First-principles data

[PBE] cubic In3 La1 in Pm-3m: volumetric mass density = 7.278 g/cm^3, mean nearest-neighbour (NN) spacing = 3.391 Å, lattice parameter a = 4.796 Å, average distance from the In site to its 12 nearest neighbors = 3.391 Å; vs measured: a = 4.732 Å
[r2SCAN] LiNbO3-type InFeO3 in R3c, +2% biaxial strain in the (11-20) plane (remark: not the ground state): lattice parameter a = 5.361 Å, c lattice constant = 14.41 Å, volumetric mass density = 6.189 g/cm^3, mean nearest-neighbour (NN) spacing = 1.977 Å, shortest center-to-vertex distance in the O coordination polyhedron = 1.931 Å, longest center-to-vertex distance in the O coordination polyhedron = 2.278 Å
[PBEsol] hexagonal Fe1 Ge1 Ta1 in P-62m, ferromagnetic configuration: net magnetic moment μ = 0.0 μB/atom
[PET-OMat-S (machine-learned potential)] CaSn2Pb in P4/mmm: E_f = -0.4 eV/atom
[optB88-vdW] monoclinic In2 N7 Sc5 in C2/m: volume per atom = 12 Å3/atom
[PET-MAD-S 1.6 (machine-learned potential)] tetragonal ordered Sc0.5In0.5N in P4/mmm, uniaxial strain ∥ [100]: -0.5% (remark: without LO-TO splitting): ω_max(Γ) = 515 1/cm
[PBE] cubic ordered Al0.75Ga0.25Bi in P-43m: volume per atom = 34 Å3/atom
[MACE-MPA-0 (machine-learned potential)] orthorhombic Ag2 Cu1 Sn1 in Pmm2, (001) in-plane biaxial strain of +1%: volume per atom = 18 Å3/atom
[PBEsol] TiWO5 in I4mm (remark: doubtful): hole effective mass (harmonic mean over directions) = 1.418 m0
[PET-OMat-S (machine-learned potential)] cubic Au7 Mo1 in Fm-3m: G_H = 15.11 GPa, Hill Young's modulus E_H = 43.65 GPa, C11 = 143.9 GPa, C12 = 123.6 GPa, C44 = 19.74 GPa, isotropic Poisson ratio (VRH) = 0.444
[r2SCAN] trigonal As2 B2 In1 P1 in P3m1: volumetric mass density = 5.061 g/cm^3, mean nearest-neighbour (NN) spacing = 2.106 Å, lattice parameter a = 3.620 Å, c lattice constant = 9.175 Å, average distance from the In site to its 4 nearest neighbors = 2.470 Å
[GFN1-xTB (tight binding)] TaW3S7Se in P3m1, +3% biaxial strain in the (0001) plane, other dimensions held: D(E) averaged from about 0.4 eV below to about 0.4 eV above E_F = 0.244 states/eV per atom, strain energy = 20.67 meV/atom, direction-averaged in-plane stress σ_ip (positive for tension) = 6.046 GPa
[r2SCAN] Cs2Sn2Cl3Br3 in Pmm2, -1.2% biaxial strain in the (001) plane: effective mass of electrons = 0.26 m0
[PBEsol] rhombohedral Hf3 N8 Si3 in R3, at the lattice parameters of Hf3Ge3N8: mean nearest-neighbour (NN) spacing = 1.849 Å, average distance from the Si site to its 4 nearest neighbors = 1.839 Å
[PBEsol] HfZrN2 in P4/mmm, +0.8% biaxial strain in the (001) plane: lattice parameter a = 3.227 Å, c lattice constant = 4.507 Å, volumetric mass density = 10.54 g/cm^3, mean nearest-neighbour (NN) spacing = 2.253 Å, shortest center-to-vertex distance in the N coordination polyhedron = 2.253 Å, longest center-to-vertex distance in the N coordination polyhedron = 2.282 Å
[MACE-MPA-0 (machine-learned potential)] rhombohedral magnesium tin nitride in R3m: C44 = 46.55 GPa, isotropic Poisson ratio (VRH) = 0.309, v_L (polycrystal) = 6.489 km s⁻¹, polycrystalline transverse sound velocity = 3.414 km s⁻¹, Debye characteristic temperature from elastic data = 464.9 K